BCuS2 (110) (#122) (5.3 Å thick film) was studied in LDA, where its theoretical band gap Eg equals 1.2 eV. Measurements on bulk BCuS2 (I-42d) find a band gap of 3.61 eV (powder, UV-Vis diffuse reflectance). A nanosheet of MoSTe3W (#26) (1L) was studied in rev-vdW-DF2, where its theoretical band gap Eg equals 1.1 eV. Within r2SCAN+rVV10, a (110) film of InP (about 10 Å thick, with Sb for the outermost P) is found to have a theoretical band gap Eg of 0.5 eV. half-Heusler AsCdLi (110) (#216) (8.9 Å thick film) was studied in GGA-PBEsol, where its theoretical band gap Eg equals 0.5 eV. Within HSE, ordered AlP0.5As0.5 (11-20) (#156) (7.9 Å thick film) is found to have a theoretical band gap Eg of 2.5 eV. Within HSE06@PBE, HfO4Sn (100) (#65) (16.9 Å thick film) is found to have a theoretical band gap Eg of 3.1 eV. Within GGA-PBEsol, a (11-20) film of TaSiC2 (about 10 Å thick (on the ordered crystal's own axes)) is found to have a theoretical band gap Eg of 0.0 eV. Hf2MoO10W (#8) was studied in r2SCAN+rVV10, where its theoretical band gap Eg equals 1.0 eV.